Simulation summary

Calculations on trigonal Cd$_{5}$MgS$_{3}$Se$_{3}$ (space group P3m1) with MACE-MPA-0 (machine-learned potential) yield a single-crystal elastic constant C44 of 12.29 GPa, a Poisson's ratio (Voigt–Reuss–Hill average) of 0.358, a v$_{L}$ (polycrystal) of 3.735 km/s, a v$_{t}$ (polycrystal) of 1.759 km/s and a Debye temperature from elastic constants of 194.7 K.
Calculations on orthorhombic CoPt$_{2}$Ni (space group Pmmm) with DFT-PBE yield an electronic density of states near the Fermi level (within about 0.2 eV) of 1.142 states/eV per atom, a mean carrier speed at the Fermi energy of 3.221 10⁵ m/s, a spin polarization ratio near the Fermi energy of -50.53 % and a largest local spin magnetic moment μ$_{spin}$ of 1.938 μ_B.
With DFT-PBEsol, we obtain for orthorhombic Y$_{2}$PICl$_{2}$ (space group Pmmm) an electronic density of states near the Fermi level (within about 0.2 eV) of 0.234 states/eV per atom.
Calculations on monoclinic Sn$_{5}$Cd$_{3}$O$_{8}$ (space group Cm) (lattice fixed to that of Sn$_{5}$Ge$_{3}$O$_{8}$) with rVV10 yield a mean distance to the closest neighbouring atom of 2.202 Å and a mean distance between the cadmium site and the 2 closest atoms of 2.300 Å.
With PBE+U, we obtain for YCuCr3O8 (space group P3m1) an a-axis lattice constant of 5.934 Å and a cell length c of 5.075 Å.
Calculations on Mg2PbSn2S5 (space group I4/mmm) with DFT-PBE yield a lowest zone-center optical phonon frequency (negative if imaginary) of -104.7 1/cm.
Calculations on trigonal Na$_{3}$Li$_{3}$P$_{2}$ (space group P3m1) with revPBE yield a hole effective mass (harmonic mean over directions) of 0.508 m_e.
Calculations on a 2D slab of tantalum(IV) sulfide (biaxially strained in plane by +2%) with PET-OMat-S (machine-learned potential) (remark: without LO-TO splitting) yield a top zone-centre optical mode of 387 1/cm.
With SevenNet-l3i5 (machine-learned potential), we obtain for orthorhombic tin(II) sulfide (space group Pnma) (+2% strain along the [001] axis, no transverse cell relaxation) an E(ε) − E(0) of 0.974 meV per atom and a σ$_{uniaxial}$ (tensile > 0) of 0.584 GPa.
Calculations on KNa2AuO2 (space group I4mm) with PBEsol+D4 yield a computed minimum direct energy gap of 2.287 eV.
Calculations on In6Se7 (space group P21/m) with DFT-PBEsol yield an atomic volume of 25 Å^3/atom. Measurements on In6Se7 (P21) find a volume of 25.55 Å³/atom (diffraction).
Calculations on orthorhombic Nb$_{2}$CrN$_{3}$ (space group Immm) with SevenNet-l3i5 (machine-learned potential) yield an atomic volume of 10 Å^3/atom.
Calculations on trigonal HgZn$_{5}$S$_{6}$ (space group P3m1) with revPBE yield a hole effective mass (harmonic mean over directions) of 0.533 m_e.
Calculations on tetragonal ZnPbO$_{2}$ (space group P4mm) (uniaxial strain ε = +1% along [100]) with HSE06@PBE yield a computed minimum direct energy gap of 3.058 eV.
Calculations on monoclinic MgZnW$_{2}$O$_{8}$ (space group P2) (+1% strain along the [001] axis, no transverse cell relaxation) with PET-OMAD-S (machine-learned potential) yield an E(ε) − E(0) of 0.944 meV per atom and a σ$_{uniaxial}$ (tensile > 0) of 2.692 GPa.
With GFN1-xTB (tight binding), we obtain for rhombohedral InB$_{3}$N$_{4}$ (space group R3m) (pressure: 3 GPa) (remark: doubtful: it relaxed to a cell whose proportions differ from the given one's by over 8%) an electronic density of states near the Fermi level (within about 0.2 eV) of 0.766 states/eV per atom.
Calculations on Bi2AlFeO6 (space group Cm) (on the lattice of Bi2RuFeO6) with RPBE yield a largest local spin magnetic moment μ$_{spin}$ of 3.640 μ_B.
With DFT (r2SCAN), we obtain for monoclinic lead oxymolybdate (space group C2/m) an effective mass of electrons of 1.05 m_e.
With GLLB-SC, we obtain for monoclinic PbGe$_{2}$SiSe$_{5}$ (space group Cm) a computed energy band gap of 0.5 eV.
With DFT-PBE, we obtain for Au2BiSbS4 (space group Cc) a hole effective mass (harmonic mean over directions) of 0.668 m_e.
With PW91, we obtain for cubic hafnium(IV) selenide (space group Fm$\bar{3}$m) (remark: doubtful) an electronic density of states near the Fermi level (within about 0.2 eV) of 0.291 states/eV per atom and a mean carrier speed at the Fermi energy of 5.563 10⁵ m/s.
Calculations on trigonal SnSi$_{4}$C$_{5}$ (space group P3m1) (biaxial ε$_{∥}$ = +1.6%, (0001) plane) with GW (G0W0@PBE) yield a computed energy band gap of 1.4 eV.
With DFT-PBE, we obtain for orthorhombic lanthanum aluminum oxide (space group Imma) an atomic volume of 11 Å^3/atom. Experimentally, LaAlO3 (Pm-3m) has a volume of 11.11 Å³/atom (diffraction).
With DFT-PBEsol, we obtain for tetragonal Zr$_{4}$CAs$_{4}$ (space group I4/mmm) (pressure: 1.5 GPa) an atomic volume of 25 Å^3/atom.